crystal; space group; functional; volume [Å3/atom]; experiment
GaBNAs; Pmm2; DFT-LDA; 13.2; -
cubic Laves phase ThRu2; -; PET-OMat-S (machine-learned potential); 18.8; volume = 18.67 Å³/atom (diffraction)